| Crystal | Space group | Functional | Remark | Result | experiment |
|---|---|---|---|---|---|
| Fe3AlO6 | R3, rhombohedral | r2SCAN+U | - | calculated energy gap 2.4 eV | - |
| Ni3Fe2TiO8 | P4_332, cubic | r2SCAN+U | the magnetic order is undecided | largest atom-resolved magnetic moment 3.73 μ_B; volume magnetization μ0M 0.32 T; magnetic energy difference ΔE = E_other − EFM (lowest-energy other order) -120 meV per magnetic atom | Ni1.5FeTi0.5O4 (alloy, spinel, Fd-3m): saturation moment per atom 0.207 μB (from measurements above 20 K) |
| alpha-PbO2-type manganous fluoride | - | r2SCAN+U | - | mean atomic volume 13 A^3/atom | MnF2 (P42/mnm): volume 13.10 Å³/atom (diffraction) |
| HgTe | P3221 | r2SCAN+D4 | - | E_f -0.2 eV per atom | HgTe (F-43m): formation enthalpy -7.6 kcal/mol (298 K) |
| BaCu2ZnSe3 | P4_2/mmc, tetragonal | r2SCAN+rVV10 | - | calculated density 5.87 g/cm3; cohesive energy 3.74 eV per atom; total DOS at the Fermi energy 0.003 per eV per atom | - |
| Sc2TiO2S2 | P63/mmc | DFT (r2SCAN) | - | calculated energy gap 0.3 eV | - |
| NaFeF4 | R-3 | DFT (r2SCAN) | - | E_f -2.8 eV per atom | - |
| KAgS | Pnma, orthorhombic | DFT-PBE | - | calculated density 2.99 g/cm3; energy above the lowest-energy combination of other phases -75 meV atom⁻¹; cohesive energy 2.88 eV per atom | - |